hexagonal MgLa2P2Te (#187) by optB88-vdW -> electron effective mass 0.78 m_e
tetragonal ordered Ga0.8Al0.2As (#82) by PET-OMat-S (machine-learned potential) -> elastic Debye temperature θ_D 329.2 K
orthorhombic SiC (#44) by DFT (r2SCAN) -> calculated band gap E_g 0.6 eV; vs observed: SiC (4H, P63mc): band gap = 3.26 eV (below 5 K)
orthorhombic ordered GaAs0.25Sb0.75 (#38), +1% [010] uniaxial strain by SevenNet-0+D3(BJ) (machine-learned potential) -> strain-induced change in total energy 0.367 meV atom⁻¹, applied uniaxial stress (σ > 0 for tension) 0.443 GPa
L12 TiPt3 by DFT-PBEsol -> mean carrier speed at the Fermi energy 2.796 10⁵ m/s
orthorhombic TiF2Cl2 (#65), (010) in-plane biaxial strain of +1% by r²SCAN+D3(BJ) -> strain-induced change in total energy 1.940 meV atom⁻¹, direction-averaged in-plane stress σ_ip (positive for tension) 1.643 GPa
rhombohedral TiVC2 (#166), (11-20) in-plane biaxial strain of -3% by GFN1-xTB (tight binding) -> volume 9 Å^3/atom
Sn2GeSiO8 (Cmm2), +2% biaxial strain in the (001) plane, other dimensions held by AM05 -> directionally averaged hole effective mass (harmonic mean) 1.619 m_e, strain-induced change in total energy 9.594 meV atom⁻¹, direction-averaged in-plane stress σ_ip (positive for tension) 6.749 GPa
cubic RuSi (#216) by DFT-PBEsol -> relative total energy (P213 phase taken as zero) 1073 meV atom⁻¹
orthorhombic NaSr2Fe3O6 (#69) by DFT (r2SCAN) -> magnetic moment per atom 0.0 Bohr magnetons per atom
trigonal HfNbMo2C2 (#156) by PET-OMat-S (machine-learned potential) -> elastic modulus C44 68.70 GPa, Poisson's ratio (Voigt–Reuss–Hill average) 0.316, polycrystalline P-wave velocity 5.830 km s⁻¹, transverse elastic wave velocity in the polycrystal 3.025 km s⁻¹, elastic Debye temperature θ_D 420.3 K
tetragonal ordered Sn0.5Si0.5O2 (#109), at the lattice parameters of GeSiO4 by DFT-PBEsol -> minimum optical phonon frequency ω_min at the Γ point (imaginary modes negative) -109.8 cm-1, ε_∞ (isotropic average) 3.640, directionally averaged long-wavelength refractive index 1.908, linear birefringence (e-ray index minus o-ray index) 0.063
GaAl4As5 (Imm2), -0.5% uniaxial strain along [001] by r²SCAN+D3(BJ) -> calculated band gap E_g 1.7 eV
tetragonal Hg2BeSeTe2 (#119) by SevenNet-l3i5 (machine-learned potential) -> minimum optical phonon frequency ω_min at the Γ point (imaginary modes negative) 23.51 cm-1
orthorhombic Ag5InSn2 (#25), (010) in-plane biaxial strain of +2.4% by DFT-PBE -> density of states within about 0.2 eV of the Fermi energy 0.326 states/eV per atom, strain-induced change in total energy 5.912 meV atom⁻¹, direction-averaged in-plane stress σ_ip (positive for tension) 1.798 GPa
monoclinic MgGeO3 (#8) by DFT (r2SCAN) -> directionally averaged hole effective mass (harmonic mean) 4.149 m_e
zinc-blende MnTe, at 3 GPa by PW91 -> density of states within about 0.2 eV of the Fermi energy 0.554 states/eV per atom, mean carrier speed at the Fermi energy 2.252 10⁵ m/s, spin polarization around the Fermi energy -46.19 %, maximum site-projected spin moment 4.304 μ_B; vs observed: MnTe (NiAs type, P63/mmc) at ambient pressure: ordered moment = 5 μB (for Mn)
cubic Li2AuBi (#225) by r²SCAN+D3(BJ) -> density of states within about 0.2 eV of the Fermi energy 0.278 states/eV per atom, mean carrier speed at the Fermi energy 11.22 10⁵ m/s
rhombohedral MgI2 (#166), (0001) in-plane biaxial strain of +1.5% by PBE+D3(BJ) -> minimum optical phonon frequency ω_min at the Γ point (imaginary modes negative) 64.08 cm-1
monoclinic ZrTaVSi6 (#3) by DFT (r2SCAN) -> density of states within about 0.2 eV of the Fermi energy 0.249 states/eV per atom
tetragonal Ba2TiSnO6 (#123), (001) biaxial strain, ε_∥ = -2.25%, ε_⊥ = 0 by PET-OMat-S (machine-learned potential) -> strain-induced change in total energy 16.73 meV atom⁻¹, direction-averaged in-plane stress σ_ip (positive for tension) -9.149 GPa
cubic Mn4N (#221) by DFT (r2SCAN) (remark: doubtful) -> bulk modulus B_0 118 GPa
GeSi3 (P-4m2), +3.6% biaxial strain in the (100) plane by DFT-PBEsol -> strain-induced change in total energy 31.04 meV atom⁻¹, direction-averaged in-plane stress σ_ip (positive for tension) 6.406 GPa
tetragonal ZrC2 (#141), at the lattice parameters of ZrO2 by DFT-PBE -> calculated band gap E_g 0.0 eV
tetragonal ordered Hf0.5Zr0.5N (#123) by DFT-PBEsol -> volume 12 Å^3/atom
TiO2-II, (100) in-plane biaxial strain of -0.75% by MACE-MPA-0 (machine-learned potential) -> strain-induced change in total energy 1.047 meV atom⁻¹, direction-averaged in-plane stress σ_ip (positive for tension) -2.134 GPa
B20 RuGe (#198), at 2 GPa by DFT (LDA) (remark: doubtful: the gap is so narrow that the bands may be crossed or inverted) -> calculated band gap E_g 0.1 eV; vs observed: RuGe (B20 cubic, P213) at ambient pressure: band gap = 0.15 eV (ceramic, electrical resistivity)
rhombohedral MoTiSi2 (#166) by PET-OMat-S (machine-learned potential) -> E_f -0.1 eV per atom
Co3SSe2 (P4/nmm), on the lattice of Fe3SSe2 by DFT (LDA) -> maximum site-projected spin moment 0.000 μ_B
TaNbV2O10 (P4), +2.4% uniaxial strain along [001], other dimensions held by DFT-PBEsol -> average distance from each atom to its closest neighbor 1.736 Å, distance from tantalum to the closest atom in its first coordination shell 1.818 Å, longest center-to-vertex distance in the Ta coordination polyhedron 2.280 Å
hexagonal Lu2NiSi3 (#187) by PET-OMat-S (machine-learned potential) -> minimum optical phonon frequency ω_min at the Γ point (imaginary modes negative) 90.83 cm-1
wurtzite GeC (#186), initialized in the wurtzite phase by DFT-PBEsol -> volume 12 Å^3/atom